Calculated properties

Formula	Space group	Case	Method	Calculated smallest direct gap [eV]	observed
mullite-type Al4Bi2O9	-	-	r2SCAN0+D4	5.077	-
CuSbS2	Pnma	-	HSE	1.801	smallest direct gap 1.41 eV (orthorhombic chalcostibite, powder, UV-VIS-NIR diffuse reflectance)
bismuth telluride	No. 166	(0001) biaxial strain, ε = -1.5%	PBE+D3(BJ)	0.320	unstrained Bi2Te3 (R-3m): smallest direct gap 0.18 eV
Zr2YNaO6	No. 38	pressurized to 3 GPa	HSE06@PBE	5.388	-